Calculated properties

HSE06 run on rubidium hexafluorotantalate (space group Fm-3m), uniaxial [111] strain of +3% finished: calculated min. direct gap = 8.805 eV
GW (G0W0@HSE06) run on Mg3Ga2O6 (space group R3m), -1.6% (0001) biaxial strain finished: calculated min. direct gap = 5.447 eV
HSE06 run on ordered Sn0.5Ge0.25Si0.25 (space group P-4m2), P = 2 GPa finished: calculated min. direct gap = 0.831 eV
HSE06 run on Cu4TiTe4 (space group I-42m) finished: calculated min. direct gap = 1.857 eV
r2SCAN run on InScGaAl2N5 (space group Cm) finished: calculated min. direct gap = 2.458 eV
HSE03 run on CoIr3Sb4Te4 (space group R3), +2.4% biaxial strain in the (0001) plane, other dimensions held finished: calculated min. direct gap = 1.234 eV
GLLB-SC run on MgZn2S2Se (space group I-4m2), under +1.5% shear between [110] and [001] finished: calculated min. direct gap = 3.503 eV
LDA run on PbCd3S4 (space group Cm) finished: calculated min. direct gap = 1.611 eV
GW (G0W0@PBE) run on Ba2GaO3Br (space group P4/nmm) finished: calculated min. direct gap = 3.503 eV
HISS run on SrGeBr6 (space group Fm-3m) finished: calculated min. direct gap = 1.879 eV, isotropic shear modulus μ (Hill approximation) = 6.11 GPa, Hill Young's modulus E_H = 16.65 GPa, elastic stiffness c11 = 49.66 GPa, elastic stiffness c12 = 5.31 GPa, elastic stiffness c44 = 1.53 GPa
sX-LDA run on zinc-blende aluminum nitride finished: calculated min. direct gap = 5.161 eV; vs lab value: AlN (F-43m): smallest direct gap 5.93 eV (film, spectroscopic ellipsometry)
TPSSh run on InAl2NP2 (space group I-4m2), -4.5% uniaxial strain along [001] finished: calculated min. direct gap = 1.332 eV
PBEsol run on BeCd2Zn5S8 (space group R3m) finished: calculated min. direct gap = 1.567 eV
HSE06 run on ordered AlAs0.5Sb0.5 (space group P3m1), P = 2 GPa finished: calculated min. direct gap = 1.066 eV
LDA run on lithium orthotantalate (space group C2/m) finished: calculated min. direct gap = 2.570 eV; vs lab value: Li3TaO4 (alloy, Fm-3m): smallest direct gap 4.95 eV (diffuse reflectance)
LDA run on ordered Cd0.25Hg0.25Zn0.5Se (space group P-42m) finished: calculated min. direct gap = 0.239 eV
B3PW91 run on BaPdO3 (space group P6_3mc) finished: calculated min. direct gap = 3.773 eV
HSE12s+SOC run on I2Br (space group C2), uniaxial [010] strain of +1% finished: calculated min. direct gap = 2.119 eV
optB86b-vdW run on Ca4N2HCl (space group R-3m) finished: calculated min. direct gap = 2.260 eV
HSE06 run on SnSi5 (space group I-4m2), +3% uniaxial strain along [001], other dimensions held finished: calculated min. direct gap = 1.030 eV
evGW0@r2SCAN run on ScGa2AlN4 (space group Cmmm), +1% biaxial strain in the (010) plane finished: calculated min. direct gap = 1.548 eV
HSE12 run on V2MoO8 (space group Cmm2), -2% biaxial strain in the (001) plane finished: calculated min. direct gap = 3.284 eV
HISS run on ZnIn2SiO6 (space group R3) finished: calculated min. direct gap = 4.855 eV
vdW-DF run on α-magnesium sesquicarbide finished: calculated min. direct gap = 2.618 eV
r2SCAN run on Be3Zn2SeTe4 (space group R3m) finished: calculated min. direct gap = 1.676 eV
HSE06 run on CsScGeBr6 (space group P312) finished: calculated min. direct gap = 3.920 eV
PBEsol run on ordered CdS0.25Se0.75 (space group R3m), +2% (0001) biaxial strain finished: calculated min. direct gap = 0.486 eV
HSE06 run on MgTlO6I (space group P312) finished: calculated min. direct gap = 2.408 eV
r2SCAN run on cooperite (platinum(II) sulfide), P = 6 GPa (remark: doubtful: two programs disagree under PBEsol) finished: calculated min. direct gap = 0.797 eV; vs lab value: PtS (P42/mmc) at ambient pressure: optical gap 0.8 eV (298 K)
LDA run on KLi2As (space group R3m) finished: calculated min. direct gap = 0.326 eV
PBEsol run on Li2BaP2 (space group I4/mmm) (remark: doubtful: the gap is so narrow that the bands may be crossed or inverted) finished: calculated min. direct gap = 0.174 eV
DD-RSH-CAM run on PdCaF6 (space group R-3) finished: calculated min. direct gap = 8.472 eV